DFT results

Calculations on K2SnSe3 in P21/c with Pollmann-Büttner model on r2SCAN+rVV10, with the ions' screening yield a direct excitonic binding energy corrected for screening by lattice polarization of 0.1306 eV and a radius of the direct exciton with lattice screening of 8.7 Å.
With r2SCAN+rVV10, we obtain for Cd3PI3 in Pm a volumetric mass density of 5.02 g/cm³, an E_compound − E_competing phases of 12 meV per atom and a cohesive energy of 2.20 eV atom⁻¹.
With DFT-PBE, we obtain for CaLa2Si in Pnma an E_form of -0.31 eV atom⁻¹.
With DFT (r2SCAN), we obtain for CsNbMoN4 in F-43m a cell volume per atom of 23.4 Å3/atom.
Calculations on Hf6Cu8Be15 in Fm-3m with DFT (r2SCAN) yield a redness minus yellowness (a* − b*) of -5.
Calculations on Li3La7(BO3)8 in P1 (gap: HSE06, wavelength: 266, thickness: 500) with r2SCAN with independent particles and HSE06's gap, at long wavelengths yield a long-wavelength refractive index (IPA) of 1.80 and an independent-particle birefringence Δn in the long-wavelength limit of 0.059.
Calculations on Cs2ZrSnTe4 in Ama2 with r2SCAN+rVV10 yield a volumetric mass density of 5.05 g/cm³ and a cohesive energy of 3.57 eV atom⁻¹.
In experiments on BaMoO3 (Pm-3m), the density is 7.08 g/cm³ (cubic perovskite, theoretical density). With DFT (r2SCAN), we obtain for cubic perovskite BaMoO3 in Pm-3m a volumetric mass density of 7.01 g/cm³, an E_compound − E_competing phases of -24 meV per atom, a cohesive energy of 5.88 eV atom⁻¹ and a total DOS at the Fermi energy of 0.31 per eV per atom.
With r2SCAN+rVV10, we obtain for LiAgBeF4 in I-4 a calculated Kane energy E_P of the lowest direct interband transition of 0.00 eV.
Calculations on LaCuCd in P-62m with DFT-PBEsol yield a cell volume per atom of 22.3 Å3/atom.
Calculations on Rb2LiYBr6 elpasolite in Fm-3m with DFT (r2SCAN) yield an E_form of -2.04 eV atom⁻¹.
With r2SCAN+rVV10, we obtain for KP7 in P21/m a cell volume per atom of 26.1 Å3/atom.
With DFT (r2SCAN), we obtain for Li2PdPt in R3m a volumetric mass density of 9.60 g/cm³, an E_compound − E_competing phases of 4 meV per atom, a cohesive energy of 3.76 eV atom⁻¹ and a total DOS at the Fermi energy of 0.29 per eV per atom.
Calculations on LiInSnSe4 in I-4 with hybrid DFT (HSE06) yield a calculated band gap of 2.26 eV.
Calculations on BaSrSb2O6 in R3 with TASK yield a calculated E_g^dir − E_g (TASK) of 0.85 eV.
With DFT (r2SCAN), we obtain for CrOsAs4 in P2/m an electron effective mass m* of 1.01 mₑ.
Calculations on Ag2GeWO6 in R3 with at 0 K, r2SCAN yield a maximum r_ij^S of 5.06 pm/V, a clamped n³r along the optimal direction of 63.4 pm/V and a maximum ratio of clamped n³r to the dielectric constant in the field direction of 3.32 pm/V.
With PBEsol, Reuss's bound at 300 K, we obtain for vanadium diphosphide (VP2) in C2/m a B_R (300 K, PBEsol) of 161.6 GPa.
Calculations on Y2ZrO5 in P-1 with DFT (LDA) yield an optical permittivity ε_opt of 4.53, a frequency of the lowest-lying optic mode at the zone centre of 100 1/cm, a maximum zone-center phonon frequency with LO-TO splitting of 721 1/cm and an average frequency ω_avg of the polar lattice vibrations of 264 1/cm.
With DFT (r2SCAN), we obtain for RuPd6Pt9P2 in C2/m a volumetric mass density of 15.83 g/cm³, an E_compound − E_competing phases of 35 meV per atom, a cohesive energy of 5.13 eV atom⁻¹ and a total DOS at the Fermi energy of 0.73 per eV per atom.
With r2SCAN+rVV10, we obtain for Rb3LuP2 in Ibam a cell volume per atom of 35.5 Å3/atom.
With DFT (r2SCAN), we obtain for Nb4NiP in P4/mcc a volumetric mass density of 8.18 g/cm³, an E_compound − E_competing phases of 60 meV per atom, a cohesive energy of 6.13 eV atom⁻¹ and a total DOS at the Fermi energy of 0.73 per eV per atom.
With DFT (r2SCAN), we obtain for RbNbPdAs2 in I-4m2 a volumetric mass density of 5.74 g/cm³, an E_compound − E_competing phases of -20 meV per atom, a cohesive energy of 4.08 eV atom⁻¹ and a total DOS at the Fermi energy of 0.31 per eV per atom.
With DFT (r2SCAN), we obtain for CdGe2O5 in P-1 a volumetric mass density of 6.24 g/cm³, an E_compound − E_competing phases of 7 meV per atom and a cohesive energy of 4.58 eV atom⁻¹.
With linear response in PBEsol, we obtain for Nb3ReCo2 in Fmm2 an electron-phonon coupling strength of 0.75.
With DFT (r2SCAN), we obtain for Sr2YCu3O7 in Pmmm a calculated band gap of 0.00 eV.
Calculations on Ti2Ir2ZnSn2 in R3m with DFT (r2SCAN) yield a magnetic moment per atom of 0.00 Bohr magnetons per atom.
As measured, AgGaSe2 (I-42d) has a band gap of 1.79 eV (single crystal, 80 K, optical absorption edge). With GW (G0W0@r2SCAN), we obtain for silver gallium selenide (AgGaSe2) in P-4m2 (start: r²SCAN) a calculated band gap of 1.04 eV.
With the Wannier-Mott model (on r2SCAN's masses and permittivity), we obtain for potassium arsenide (K3As) in P63/mmc an exciton binding energy in the hydrogenic Wannier model of 0.046 eV and a Wannier-Mott exciton radius of 25.1 Å.
Calculations on KYCdTe3 in R3m with DD-r2SCANH with spin-orbit coupling yield a calculated band gap of 2.14 eV.
With a calculation of effective masses (r2SCAN on HSE06's structure, without spin-orbit coupling), we obtain for CaSnN2 in I-42d an effective hole mass m_h* along the direction of smallest mass of 0.60 mₑ, a highest hole effective mass in any crystal direction of 3.56 mₑ, an energy separation between the highest and second-highest valence bands at the VBM k-point of 0.49 eV, a minimum energy separation to the next conduction band for states near the CBM of 2.67 eV, a minimum VB1–VB2 splitting over states near the VBM of 0.39 eV and an average effective mass of the heavier carrier (r2SCAN) of 1.35 mₑ.
With DFT-PBEsol, we obtain for YCoAlSi in Cmcm a cell volume per atom of 16.7 Å3/atom.